Calculated properties

With HSE06, we obtain for Cu₂ZnSiTe₄ (I4̄, No. 82) a theoretical least direct gap of 1.47 eV and a theoretical band gap with spin-orbit coupling of 1.04 eV. In the lab, Cu2ZnSiTe4 (stannite, I-42m) shows a band gap of 1.47 eV (300 K, direct). In the lab, Cu2ZnSiTe4 (tetragonal, I-42m) shows a band gap of 1.47 eV.

With r2SCAN+rVV10, we obtain for KTaO3 (Pm-3m) (no spin) a theoretical least direct gap of 3.27 eV. As measured, KTaO3 (Pm-3m) has a smallest direct gap of 4.15 eV (295 K, spectroscopic ellipsometry).

With HSE06, we obtain for Ca₄Bi₂O₉ (P3̄c1, No. 165) a theoretical least direct gap of 3.21 eV.

With HSE06, we obtain for BaSiO₃ (P1̄, No. 2) a theoretical least direct gap of 5.94 eV.